Calculated properties

* monoclinic lead titanium tin oxide (Pb$_3$Ti$_2$SnO$_9$) [Cm]: PBE0 calculated lowest direct bandgap 4.126 eV
* trigonal SnBi$_2$Sb$_2$Te$_7$ [P3m1], +1.6% (0001) biaxial strain: PBE0@PBE (remark: doubtful: the step to a band edge, which was taken from another method's bands, may not hold here) calculated lowest direct bandgap 0.681 eV
* rhombohedral indium aluminum oxide (InAlO$_3$) [R3c], +3% (0001) biaxial strain: PBE+D3 calculated lowest direct bandgap 1.929 eV
* rhombohedral lanthanum scandium oxide (La$_3$ScO$_6$) [R3]: PBE0 calculated lowest direct bandgap 5.956 eV
* trigonal magnesium tin nitride (MgSnN$_2$) [P3m1]: HSEsol calculated lowest direct bandgap 0.661 eV [experiment: MgSnN2 (alloy, Fm-3m): band gap 2.3 eV]
* rhombohedral MgSiN$_2$ [R$\bar{3}$m]: PBE calculated lowest direct bandgap 4.984 eV [experiment: MgSiN2 (Pna21): smallest direct gap 6.35 eV (film, optical transmittance)]
* GeSn3O8 [P-4m2]: TPSS calculated lowest direct bandgap 1.804 eV
* GeSb2Te4, sheet: HSE06 calculated lowest direct bandgap 1.090 eV